Simulation summary

We ran AM05 on V4Zn5 (space group I4/mmm) (+1.6% biaxial strain in the (001) plane, other dimensions held) and found that its density of states within about 0.2 eV of the Fermi level is 0.696 states/eV per atom.

We ran WC on rhombohedral HfZr2Al2N5 (space group R-3m) and found that its density of states within about 0.2 eV of the Fermi level is 0.230 states/eV per atom.

We ran r2SCAN on tetragonal YAg2 (space group I4/mmm) (+2.25% shear, axes [110] and [001]) and found that its density of states within about 0.2 eV of the Fermi level is 0.383 states/eV per atom, its mean Fermi velocity is 6.020 10⁵ m/s, its energy relative to the unstrained cell is 1.002 meV/atom and its shear stress is 0.695 GPa.

When hexagonal CuO (space group P63mc) is calculated with PBE, the density of states within about 0.2 eV of the Fermi level is 1.119 states/eV per atom and the mean Fermi velocity is 2.386 10⁵ m/s.

When trigonal TaNbC2 (space group P3m1) (using the TaNbN2 cell parameters) is calculated with PBE, the density of states within about 0.2 eV of the Fermi level is 0.690 states/eV per atom.

When purple plague (AuAl2) is calculated with r2SCAN+D4, the density of states within about 0.2 eV of the Fermi level is 0.293 states/eV per atom, the mean Fermi velocity is 11.26 10⁵ m/s, the shear modulus (Hill average) is 45.96 GPa, the Young's modulus (Hill average) is 122.6 GPa, the elastic constant C11 is 165.7 GPa and the elastic constant C12 is 101.2 GPa.

When rhombohedral BiSbSe3 (space group R3m) is calculated with vdW-DF-cx, the density of states within about 0.2 eV of the Fermi level is 0.211 states/eV per atom.

When hexagonal CuSn3 (space group P63/mmc) (using the CuIn3 cell parameters) is calculated with PBE (remark: doubtful), the density of states within about 0.2 eV of the Fermi level is 0.516 states/eV per atom.

We ran PBE on orthorhombic W3Ti2Al4 (space group C222) and found that its density of states within about 0.2 eV of the Fermi level is 0.765 states/eV per atom.

When Zn2InN (space group Cmcm) is calculated with PBEsol, the density of states within about 0.2 eV of the Fermi level is 0.235 states/eV per atom.

We ran WC on hexagonal CoAg (space group P-6m2) (-1.2% axial strain in the [1-100] direction) and found that its density of states within about 0.2 eV of the Fermi level is 1.171 states/eV per atom, its mean Fermi velocity is 3.004 10⁵ m/s, its spin polarisation near the Fermi level is -74.30 % and its largest spin moment on one atom is 1.771 μB.

We ran PBE on rhombohedral SrAl2NbO6 (space group R32) and found that its density of states within about 0.2 eV of the Fermi level is 0.502 states/eV per atom.

Experiment gives Ni (Fm-3m) an ordered moment of 0.6 μB (for Ni, reduced to saturation at 0 K). We ran LDA on Ni and found that its density of states within about 0.2 eV of the Fermi level is 1.620 states/eV per atom, its mean Fermi velocity is 2.924 10⁵ m/s, its spin polarisation near the Fermi level is -79.46 % and its largest spin moment on one atom is 0.645 μB.

When MoNi4 (space group I4/m) (+0.5% biaxial strain in the (001) plane) is calculated with PBE, the density of states within about 0.2 eV of the Fermi level is 1.057 states/eV per atom, the energy relative to the unstrained cell is 0.348 meV/atom and the mean in-plane stress, positive in tension is 1.197 GPa.

We ran r2SCAN on trigonal CuGaSSe (space group P3m1) (+1.5% axial strain in the [0001] direction) and found that its density of states within about 0.2 eV of the Fermi level is 0.171 states/eV per atom, its mean Fermi velocity is 2.214 10⁵ m/s, its energy relative to the unstrained cell is 1.646 meV/atom and its uniaxial stress, positive in tension is 1.811 GPa.

When tetragonal Pb2TiMoO6 (space group P4/mmm) is calculated with r2SCAN, the density of states within about 0.2 eV of the Fermi level is 0.263 states/eV per atom.